DFT results

Formula, Symmetry, Functional, Calculated band gap [eV], experiment
Sb₂TeSe₂, R3̄m, HSE06 hybrid DFT, 0.73, -
V₃Ni₁₀Zn, C2/m, r2SCAN meta-GGA, 0.00, -
Ti₁₆Sn₃TeO₄₀, P1, r²SCANh, 2.30, -
K₂PdSi₅S₁₂, P4/mbm, HSE06 hybrid DFT, 3.10, -
EuZn7Ni8(CN)32, P-42m, HSE06 hybrid DFT, 2.10, -
alpha-zinc diphosphide, -, HSE06 hybrid DFT, 2.13, "band gap 2.14 eV (300 K, indirect absorption edge)"
Cd₂ZnO₃, Imm2, HSE06 hybrid DFT, 1.27, -
MgCdAuI5, C2/m, r²SCANh, 2.81, -